Formula & Symmetry & Functional & Remark & Result & experiment \\
\hline
CuGa2AsTe2 & I-4m2 & HSE06 hybrid DFT & - & calculated smallest direct gap 0.93 eV; calculated band-gap energy (incl. SOC) 0.74 eV & - \\
Zn2HfO4 & C2/m & HSE06 hybrid DFT & - & calculated smallest direct gap 4.56 eV & - \\
CsCu5S3 & Pmma & HSE06 hybrid DFT & - & calculated smallest direct gap 1.24 eV; calculated band-gap energy (incl. SOC) 1.18 eV & band gap 1.41 eV (UV-vis diffuse reflectance) \\
AgBO2 & Cc & HSE06 hybrid DFT & - & calculated smallest direct gap 2.92 eV; calculated band-gap energy (incl. SOC) 2.78 eV; crystallographic density Dx 3.97 g/cc; energy relative to competing phases 37 meV per atom & - \\
Dy2O2(CO3) & Cmcm & HSE06 hybrid DFT & 4f levels left out & calculated smallest direct gap 6.04 eV & - \\
Cs2NbSCl5 & I4mm & HSE06 hybrid DFT & - & calculated smallest direct gap 3.06 eV & - \\
Cu4SnP10 & R3m & HSE06 hybrid DFT & - & calculated smallest direct gap 1.49 eV; calculated band-gap energy (incl. SOC) 1.04 eV & - \\
La2MgO2Se2 & P-4m2 & HSE06 hybrid DFT & - & calculated smallest direct gap 3.66 eV; calculated band-gap energy (incl. SOC) 3.55 eV; crystallographic density Dx 5.36 g/cc; energy relative to competing phases 48 meV per atom & - \\